| Crystal | Space group | Case | Method | Remark | Volume per atom [A^3/atom] | measured |
|---|---|---|---|---|---|---|
| Cu4Si | I4/m | - | PET-OMat-S (machine-learned potential) | - | 11.9 | - |
| Ge7Si6C3 | R3m | at 3 GPa | r²SCAN | - | 17.0 | - |
| In7P6Sb | R3m | - | r²SCAN | - | 27.0 | - |
| Cd2Hg3ZnTe6 | Cm | at 4 GPa | HSE06 | - | 31.6 | - |
| rock-salt CdTe | Fm-3m | +0.8% uniaxial strain along [001] | rMS-RPBEl | - | 28.2 | unstrained CdTe (F-43m): volume 34.01 Å³/atom (diffraction) |
| ordered In0.5Al0.5Sb | P3m1 | - | PBEsol | - | 31.9 | - |
| InGaAl5P7 | R3m | - | HSE06 | - | 21.2 | - |
| Ag2HgBr2I2 | P1 | - | optB88-vdW | - | 35.1 | - |
| Y2AsBi | P4/mmm | - | SevenNet-0 (machine-learned potential) | - | 28.7 | - |
| Li2RuO3 | Immm | - | r²SCAN | - | 8.7 | - |
| Zr2CoRh | Cmmm | - | r²SCAN | - | 16.7 | - |
| MoCu | R-3m | - | r²SCAN | - | 13.9 | - |
| NpCu4Al8 | I4/mmm | +1.5% biaxial strain in the (001) plane | PBEsol | - | 15.2 | - |
| Hg4Zn2S3Te3 | P3m1 | at 6 GPa | PET-MAD-S 1.6 (machine-learned potential) | - | 25.7 | - |
| Cu5Hg2Al | I4/mmm | - | vdW-DF2 | doubtful: it relaxed to a cell whose proportions differ from the given one's by over 8% | 15.5 | - |
| CrRhPtPd | P4mm | -1.5% biaxial strain in the (100) plane | r²SCAN | - | 14.0 | - |
| YCoZn4 | F-43m | at 7.5 GPa | PBEsol | - | 14.1 | - |
| NbRh3 | P6_3/mmc | - | r²SCAN | - | 14.5 | NbRh3 (Pm-3m): volume 14.34 Å³/atom (diffraction) |
| Ta4IrCu3 | Pmmm | +2.25% uniaxial strain along [010] | r²SCAN | - | 15.1 | - |
| RhBi2 | C2/m | - | SevenNet-l3i5 (machine-learned potential) | - | 25.8 | RhBi2 (P21/c): volume 24.14 Å³/atom (diffraction) |
| Fe5In | Cmmm | - | PBEsol | - | 12.5 | - |
| CaSnC2O6 | R-3 | +3% biaxial strain in the (0001) plane | LDA | - | 12.6 | - |
| SiO2 | P6_322 | - | PBEsol | - | 15.9 | SiO2 (P3121): volume 12.58 Å³/atom (diffraction) |
| ordered Rb0.8Na0.2H | R-3m | - | r²SCAN | - | 24.1 | - |
| CoNiAs | Pnma | - | MACE-MPA-0 (machine-learned potential) | - | 12.3 | - |
| Zr2TiS2Se4 | P3m1 | +2% biaxial strain in the (0001) plane | r2SCAN+D3(BJ) | - | 24.1 | - |
| C6H2F4O2 | P2_1/c | at 1 GPa | rVV10 | - | 9.9 | - |
| Al5N3PAs | Imm2 | - | PBEsol | - | 14.1 | - |
| Al2SnS | I-42d | - | r²SCAN | - | 24.7 | - |
| Ti3CoPt2Si3 | P3m1 | -1% biaxial strain in the (0001) plane | r²SCAN | - | 16.1 | - |
| MnFe2Si | P4/mmm | spins parallel | r²SCAN | - | 10.8 | MnFe2Si (Fm-3m): volume 10.92 Å³/atom (diffraction) |
| Sn6In6P2N | C2/m | - | PET-OMat-S (machine-learned potential) | - | 25.5 | - |